Computed values

PuRh3 (#221) by SevenNet-l3i5 (machine-learned potential) => volume 16.0 Å³/atom; vs measured: volume = 16.11 Å³/atom (diffraction)